DFT results

At the r2SCAN+rVV10 level, SeO2 [P212121] shows a volume of 14.4 Å³ per atom. In experiments on SeO2 (P42/mbc), the volume is 14.75 Å³/atom (286 K, diffraction).